Compound  Symmetry  System  Functional  Remark  Result  lab value
high-temperature clinoenstatite (MgSiO3)  C2/c  -  rigid-ion Morse (force field)  -  average volume per atom 11 Å3/atom  MgSiO3 (Pbca): volume = 10.42 Å³/atom (diffraction)
alpha-ZrSi  Pnma  -  GGA-PBEsol  -  electronic DOS in a window of about ±0.4 eV centered on the Fermi energy 0.310 states/eV per atom  -
CoNiH2  P4/mmm  -  LDA (VWN)  -  total magnetic moment per atom 0.3 μ_B/atom  -
scheelite-type LuVO4(001) surface  I4_1/a  d_slab = 5.5 Å  GGA-PBE  doubtful: it includes the strain energy of another functional's geometry  surface energy per unit area 0.6 J/m²  -